Calculated properties

DFT-PBEsol gives orthorhombic Ba1 O3 (Aea2, no. 41) a Debye temperature (elastic) of 257.4 K.
hybrid DFT (HSE06) gives hexagonal Ba1 Ge1 Pd2 (11-20) (P6_3/mmc, no. 194) (4.4 Å thick layer) (remark: doubtful: it includes the strain energy of another functional's geometry) a γ_surf of 0.7 J m⁻².
DFT-PBEsol predicts that Pb substituting for Sb in CdSb2 (I4122) (1 in 16) has an electronic DOS in a window of about ±0.4 eV centered on the Fermi energy of 0.304 states/eV per atom.
DFT-PBEsol gives Mn-site Re (site 1 of 2) in orthorhombic Mn3 Rh1 Ti4 (Pmmm, no. 47) (1/12 substitution) an electronic DOS in a window of about ±0.4 eV centered on the Fermi energy of 0.858 states/eV per atom, a spin polarization near the Fermi level of -22.57 %, a total spin moment ms of the cell of 3.331 μ_B and a largest on-site spin moment of 0.541 μ_B.
hybrid DFT (HSE06) predicts that a neutral K monovacancy in monoclinic K2 Te2 Zn1 (C2/c, no. 15) (30-atom supercell) has a computed largest spacing between adjacent energy levels near the Fermi level of 2.885 eV and a computed ε(lowest unoccupied) − ε(highest occupied) of 0.000 eV. In experiments on undoped K2 Te2 Zn1 (Ibam), the band gap is 3.0 eV (powder, optical).
r2SCAN+D3(BJ) predicts that hexagonal Bi2 La6 Zn1 (P-62m, no. 189) has a heat of formation of -0.6 eV per atom.
DFT (LDA) predicts that Cu-site Ni in 3R β-CuCNS (1/8 substitution) (remark: doubtful: it includes the strain energy of another functional's geometry) has a substitution energy E_sub of 0.3 eV.
hybrid DFT (HSE06) gives orthorhombic Nb1 O8 Ti1 W2 (Cmmm, no. 65) (remark: doubtful: it includes the strain energy of another functional's geometry) a heat of formation of -2.3 eV per atom.
DFT-PBEsol gives trigonal Al3 Co1 Ni1 Rh1 (11-20) (P3m1, no. 156) (8.2 Å thick layer) an average nearest-neighbour interatomic distance of 2.442 Å, a slab thickness between the outermost nuclei of 6.421 Å and a smallest interatomic separation of 2.386 Å.
SOGGA gives neutral Zn on the Sc site in orthorhombic Cr1 O4 Sc1 Zn1 (Imma, no. 74) (28-atom supercell) a computed largest spacing between adjacent energy levels near the Fermi level of 1.412 eV and a computed ε(lowest unoccupied) − ε(highest occupied) of 0.000 eV.
PET-MAD-S 1.6 (machine-learned potential) predicts that neutral Mg on the Au site (3-fold site) in trigonal Au1 Mg1 P1 (P3m1, no. 156) (24-atom supercell, referenced to the pure elements) has a defect formation energy of -0.5 eV.
DFT (LDA) gives a neutral Mn-on-At antisite in MnAt2 (C2/m) (36-atom cell) (remark: doubtful) a computed largest spacing between adjacent energy levels near the Fermi level of 0.343 eV.
hybrid DFT (HSE06) gives hexagonal Mn1 P2 Ti6 (10-10) (P-62m, no. 189) (5.9 Å thick layer) (remark: doubtful: it includes the strain energy of another functional's geometry) a γ_surf of 1.7 J m⁻².
DFT-PBEsol gives tetragonal Rh1 Sb2 Ti5 (1 0 1) (I4/mcm, no. 140) (4.6 Å thick layer) a computed VBM–CBM gap of 0.0 eV.
MS0 predicts that the (100) surface of VWMoGe6 (Fmm2) (7.0 Å film) (remark: doubtful: it includes the strain energy of another functional's geometry) has a γ_surf of 1.8 J m⁻².
DFT-PBEsol gives orthorhombic Mg2 Pb3 S2 Se3 (Imm2, no. 44) an onset of the high-absorption region (α ≥ 10/μm) of 1.829 eV, a power reflection coefficient at 589 nm of 46.36 %, a refractive index n (λ = 589 nm) of 5.050, an imaginary part of the refractive index at 589 nm of 1.028, a refractive index n (λ = 193 nm) of 1.676 and an imaginary part of the refractive index at 193 nm of 1.884.